First-principles data

[GGA-PBEsol] L10 FeNi, (110) facet, 10.7 Å slab: electron work function = 4.7 eV
[GGA-PBE] Al4AsP2Sb (R3m, no. 160), (11-20) facet, 8.1 Å slab: specific surface energy = 0.6 J/m^2
[r²SCAN] In2GaSb3 (Cm), Cd substituting for Ga, 1 in 5 (remark: doubtful): ΔE_sub = 0.4 eV
[PBE+D3(BJ)] Janus PtSSe (P3m1, no. 156), ultrathin sheet, 3 ML (remark: doubtful): electron work function = 5.6 eV
[r²SCAN+rVV10] PdPtS2Te2 (Pm, no. 6), substitutional chlorine impurity at the sulfur site (ClS) (next to 2 Pd and 1 Pt), substituted fraction x = 1/8 (remark: doubtful: it includes the strain energy of another functional's geometry): ΔE_sub = -0.2 eV
[r²SCAN] Ga4AlAs5 (Cm): a-axis length = 6.945 Å, b = 4.009 Å, unit cell dimension c = 16.52 Å, D_calc = 4.961 g/cc, average nearest-neighbor distance = 2.453 Å, β (conventional cell) = 98.06 °
[SevenNet-l3i5 (machine-learned potential)] BiK2O6Ta (Fm-3m, no. 225): volume = 14 Å³/atom
[GGA-PBEsol] MgLiSn (F-43m), (110) surface, 4.5 Å film: specific surface energy = 0.5 J/m^2
[HSE] wurtzite silicon carbide, (10-10) facet, 8.0 Å thick hydrogen-passivated film: EA = 1.7 eV
[GGA-PBEsol] Cd10Hg2SSeTe10 (P1, no. 1): formation energy referenced to the Cm phases of Cd5HgSeTe5 and Cd5HgSTe5 = -0.203 meV per atom
[GGA-PBEsol] Ta2CSe (Imm2), (010) surface, 8.1 Å film: average nearest-neighbor distance = 2.277 Å, film thickness measured between the outermost atomic centers = 6.806 Å, smallest interatomic separation = 2.083 Å
[GGA-PBEsol] ordered Ge0.1Si0.9 (Cm, no. 8), substitutional boron impurity at the silicon site (BSi) (site 1 of 5), substituted fraction x = 1/27 (remark: doubtful: the k-points may have missed a band edge, or a crossing of bands): computed widest gap in the density of states around EF = 0.315 eV, computed highest occupied to lowest unoccupied eigenvalue gap = 0.000 eV
[PBE0@PBE] KO3Cl phase II (R3m), neutral Cl vacancy, 45-atom cell (remark: doubtful): computed widest gap in the density of states around EF = 4.140 eV; vs measured: undoped KO3Cl (P21/m): band gap 8.0 eV (reflection and photoemission yield spectra)
[Stillinger-Weber (force field)] SSe2TeZn4 (I-42m, no. 121): B0 = 76 GPa
[PBE+D3(BJ)] InGaSSe (P3m1): a-axis length = 3.811 Å, unit cell dimension c = 16.04 Å, D_calc = 4.865 g/cc, average nearest-neighbor distance = 2.508 Å, avg. distance from Ga to its 4 NNs = 2.493 Å
[SevenNet-0 (machine-learned potential)] ordered W0.5Mo0.5Se2 (P-6m2, no. 187), neutral molybdenum on the selenium site (MoSe) (next to 3 W), 24-atom cell, chemical potentials of the pure elements (remark: doubtful: it includes the strain energy of another functional's geometry): formation enthalpy = 3.8 eV
[LDA] LiPd2Sn (Fm-3m), (110) surface, 6.6 Å film (remark: doubtful: it includes the strain energy of another functional's geometry): specific surface energy = 1.1 J/m^2
[GGA-PBEsol] Bi2OSe2 (P4/nmm, no. 129), (100) facet, 8.1 Å slab: average nearest-neighbor distance = 2.469 Å, film thickness measured between the outermost atomic centers = 6.560 Å, smallest interatomic separation = 2.122 Å
[GGA-PBEsol] BaC2N2S2 (C2/c), neutral N vacancy, 28-atom cell: total spin moment per cell = 0.999 μB, maximum site-projected spin moment = 0.291 μB
[r²SCAN] Co2Si2Th (I4/mmm, no. 139), (100) facet, 4.0 Å slab: electron work function = 4.1 eV
[GGA-PBE] ordered KCl0.5Br0.5 (P4/mmm, no. 123), (110) facet, 9.8 Å slab: average nearest-neighbor distance = 3.221 Å, film thickness measured between the outermost atomic centers = 6.765 Å, smallest interatomic separation = 3.141 Å
[GGA-PBE] Sn5Ge4Si (Cm), Sb substituting for Sn (site 3 of 5), 1 in 15 (remark: doubtful: it includes the strain energy of another functional's geometry): ΔE_sub = 0.2 eV
[SevenNet-l3i5+D3(BJ) (machine-learned potential)] t-zirconium dioxide, neutral lithium at an interstitial site (Li_i), Zr-rich case, periodic cell with 48 atoms: formation enthalpy = 0.0 eV
[HSE] SSeSn3Te (P3m1, no. 156), (11-20) facet, 6.4 Å slab: computed min. direct gap = 1.125 eV